MgMnF4 (Cmmm)
functional: PBE
B_0: 90 GPa

Al2SbP (R3m)
functional: MACE-MPA-0+D3(BJ) (machine-learned potential)
B_0: 76 GPa

Ag4Li2PbZn (R-3m)
functional: PET-OMat-S (machine-learned potential)
B_0: 58 GPa

CoMnPd (I4mm)
functional: MACE-MPA-0 (machine-learned potential)
remark: not the ground state; doubtful: it relaxed to a cell whose proportions differ from the given one's by over 8%
B_0: 130 GPa

BiMg2O12Sb3 (Cmm2)
functional: r²SCAN
B_0: 174 GPa

AlRhRuTa (P4mm)
functional: PET-OMat-S (machine-learned potential)
B_0: 210 GPa

N4PSc5 (R-3m)
functional: MACE-MPA-0 (machine-learned potential)
B_0: 163 GPa

In2Se2Te2Zn (C2)
functional: SevenNet-l3i5 (machine-learned potential)
B_0: 26 GPa

purple plague (gold dialuminide) (Fm-3m)
functional: LDA
B_0: 124 GPa

ordered GaTe0.75Se0.25 (P-6m2)
functional: PBE+D3(BJ)
B_0: 27 GPa

KNbO6SrZr (P4_2/mmc)
functional: MACE-MPA-0 (machine-learned potential)
B_0: 153 GPa

MgZnHfSe4 (C2/m)
functional: SevenNet-0 (machine-learned potential)
B_0: 34 GPa

magnesium germanium nitride (P3m1)
functional: PBE
B_0: 127 GPa

magnesium titanium trioxide (Pm-3m)
functional: PBEsol
B_0: 194 GPa
expt.: MgTiO3 (R-3): bulk modulus 161 GPa (single crystal, high-pressure single-crystal X-ray diffraction)

Pb3S2Se (P-3m1)
functional: AM05
B_0: 54 GPa

HfWO4 (Pc)
functional: SevenNet-0 (machine-learned potential)
B_0: 153 GPa